Calculated properties

We ran r2SCAN on TaW3C4 (space group Pm-3m) and found that its volume is 11 Å³/atom.

When an isolated sheet of HfSe8SnZr2 (space group C2/m) (1 layer) is calculated with PBE+D3(BJ), the mean distance to the nearest neighbour is 2.668 Å, the height between the outermost atoms is 3.564 Å, the lattice constant a is 3.759 Å and the lattice constant b is 13.10 Å.

When Bi2O6Sr (space group P-31m) is calculated with PBEsol, the density is 6.957 g/cm³, the mean distance to the nearest neighbour is 2.167 Å, the lattice constant a is 5.572 Å, the lattice constant c is 5.341 Å and the mean distance from Bi to its 6 nearest neighbours is 2.119 Å. Experiment gives it a = 5.541, c = 5.34 Å (diffraction).

We ran PBE on CGe2Si3 (space group I-4m2) (remark: doubtful: it includes the strain energy of another functional's geometry) and found that its formation energy is 0.3 eV/atom.

When a neutral Zr vacancy (next to 2 S and 4 Se) in a sheet of ZrSSe (36-atom cell) is calculated with r2SCAN, the height between the outermost atoms is 3.938 Å, the mean outward shift of the defect site's first shell of neighbours is -0.274 Å and the largest shift of a host atom is 0.776 Å.

We ran PBE on a neutral S interstitial in Ge3SSeTe (space group Cm) (under -1.5% of biaxial strain in the (11-20) plane, 24-atom cell, from the pure elements) and found that its formation energy is 1.7 eV.

We ran PBE on the C2TaZr(110) surface (space group P4/mmm) (4.6 Å film) and found that its density of states within about 0.2 eV of the Fermi level is 0.310 states/eV per atom.

When the HgK2O2(100) surface (space group I4/mmm) (7.8 Å film) is calculated with revPBE+D3(BJ), the ionization energy is 2.6 eV.

When PtSSe (space group P3m1) is calculated with LDA, the density of states within about 0.4 eV of the Fermi level is 0.169 states/eV per atom.

We ran r2SCAN on half-Heusler lithium zinc arsenide (space group F-43m) and found that its shear modulus (Hill average) is 46.97 GPa, its Young's modulus (Hill average) is 112.2 GPa, its elastic constant C11 is 115.3 GPa, its elastic constant C12 is 34.02 GPa, its elastic constant C44 is 51.73 GPa and its Poisson's ratio (Hill average) is 0.194.

When the (11-20) surface of AlHfN2F (space group P-6m2) (11.6 Å film) is calculated with PBE, the ionization energy is 4.1 eV.

We ran RPBE on an isolated sheet of HfSe4Sn (space group P2/m) (1 layer) and found that its work function is 5.7 eV.

When Ge substituting for Al in thallium tetrafluoroaluminate (space group I4/mcm) (1 in 4) is calculated with RPBE, the substitution energy is 6.3 eV.

When potassium tetrabromopalladate(II) (space group P4/mmm) is calculated with HSE06, the calculated band gap is 2.6 eV. In the lab, it shows an optical gap of 1.82 eV (single crystal, 8 K, optical absorption).

When neutral Si on the W site in MoSi6W2 (space group Fmmm) (27-atom cell) is calculated with optB88-vdW, the density of states within about 0.4 eV of the Fermi level is 0.233 states/eV per atom.

When Ta2VSi6 (space group C222) is calculated with PBE, the volume is 14 Å³/atom.

We ran LDA on Sn substituting for Sb in zinc-blende indium antimonide (1 in 16) (remark: doubtful: it includes the strain energy of another functional's geometry) and found that its substitution energy is 0.6 eV.

We ran SevenNet-0 (machine-learned potential) on BaHf2O6Sr (space group P4/mmm) and found that its volume is 15 Å³/atom.

We ran PET-OMAD-S (machine-learned potential) on the rhenium ditelluride(110) surface (space group Pa-3) (4.6 Å film) and found that its surface energy is 0.8 J/m2.

We ran PBEsol on a neutral Mg vacancy in Cd2MgS3 (space group P3m1) (24-atom cell) (remark: doubtful: the moment doesn't fit the electron count, so bands are partly filled on this k-mesh) and found that its net spin moment of the cell is 1.505 μB and its largest spin moment on one atom is 0.219 μB.

We ran PW91 on AlGaInO6Sc (space group R3) and found that its calculated band gap is 3.2 eV.

When InGaAl2As2Sb2 (space group Pm) is calculated with PBE, the longitudinal speed of sound in a polycrystal is 4.316 km/s, the transverse speed of sound in a polycrystal is 2.443 km/s and the elastic Debye temperature is 265.2 K.

When InN (space group F-43m) is calculated with PBE, the bulk modulus is 121 GPa. Experimentally, InN (wurtzite, P63mc) has a bulk modulus of 140 GPa (X-ray).

We ran rev-vdW-DF2 on an isolated sheet of BiSbSeTe2 (space group C2/m) (1 layer) and found that its electron affinity is 4.6 eV.